With HSE06, we obtain for PbSnF₈ (space group I4̄, no. 82) a computed bandgap energy of 4.34 eV. In experiments on MgAl2S4 (Pnma), the optical gap is 4.33 eV (at 13 K, by optical absorption, on a single crystal). With PBEsol, we obtain for MgAl2S4 (space group Pc) a computed bandgap energy of 3.62 eV. With r²SCAN, we obtain for ordered Cs₀.₅KNa₀.₅VO₃F (space group P3̄m1, no. 164) a computed bandgap energy of 4.07 eV. With HSE06, we obtain for DyScS₃ (space group Pnma, no. 62) (remark: 4f levels left out) a computed bandgap energy of 2.73 eV. Calculations on Na₂CeO₃ (space group C2/m, no. 12) with HSE06 yield a computed bandgap energy of 4.34 eV. Calculations on Sr₂TeCl₂ (space group P3̄m1, no. 164) with HSE06 yield a computed bandgap energy of 3.87 eV. As measured, Cs2PtI6 (Fm-3m) has an optical gap of 1.3 eV (powder, UV-vis-NIR with integrating sphere). Calculations on vacancy-ordered double perovskite Cs₂PtI₆ with HSE06 yield a computed bandgap energy of 1.15 eV. With r²SCAN, we obtain for Cd2SnO4 (space group Pbam) a computed bandgap energy of 1.13 eV. In experiments on SnSe2 (trigonal, P-3m1), the band gap is 0.97 eV. Calculations on SnSe₂ (space group P3̄c1, no. 165) with optB86b-vdW yield a computed bandgap energy of 0.58 eV. Calculations on Li₂CaO₂ (space group P3̄m1, no. 164) with DD-r²SCANH yield a computed bandgap energy of 7.45 eV. Measurements on Sn2S3 (Pnma) find a band gap of 1.14 eV (powder, optical measurement). With HSE06+D3, we obtain for ottemannite Sn2S3 (space group Pnma) a computed bandgap energy of 1.02 eV. Calculations on Ba₂Ag₁₀S₇ (space group P1, no. 1) with r²SCAN yield a computed bandgap energy of 0.73 eV. Measurements on Y2O3 (Ia-3) find a band gap of 5.6 eV (approximate value). Calculations on Y₂O₃ (space group R3̄c, no. 167) with HSE06 yield a computed bandgap energy of 6.05 eV. With HSE06, we obtain for NaCuTe (space group P4/nmm, no. 129) a computed bandgap energy of 1.74 eV. Calculations on LiPt₂ (space group Fd3̄m, no. 227) with PBE yield a computed bandgap energy of 0.00 eV. Calculations on Nb3BrCl6 (space group I4/mmm) with HSE06 yield a computed bandgap energy of 0.94 eV. Calculations on rhombohedral perovskite HgTiO₃ (space group R3̄c, no. 167) with HSE06 yield a computed bandgap energy of 2.79 eV. Experiment gives NbAl3 (tI8 (Al3Ti type), I4/mmm) a band gap of 0 eV (a metal, no gap). Calculations on D022 NbAl₃ (space group I4/mmm, no. 139) with r²SCAN yield a computed bandgap energy of 0.00 eV. Calculations on Li₂BeSiO₄ (space group Pc, no. 7) with r²SCAN yield a computed bandgap energy of 6.92 eV. With r²SCAN, we obtain for Li₂PtAl (space group F4̄3m, no. 216) a computed bandgap energy of 0.00 eV. With HSE06, we obtain for Eu2BeSiF2 (space group R3m) a computed bandgap energy of 0.00 eV. Calculations on SrCa3O4 (space group Cmmm) with evGW0 yield a computed bandgap energy of 6.46 eV. Calculations on VCu₄Sb (space group P4/mmm, no. 123) with r²SCAN yield a computed bandgap energy of 0.00 eV. With r²SCAN, we obtain for MgPoO₃ (space group R3̄, no. 148) a computed bandgap energy of 2.53 eV.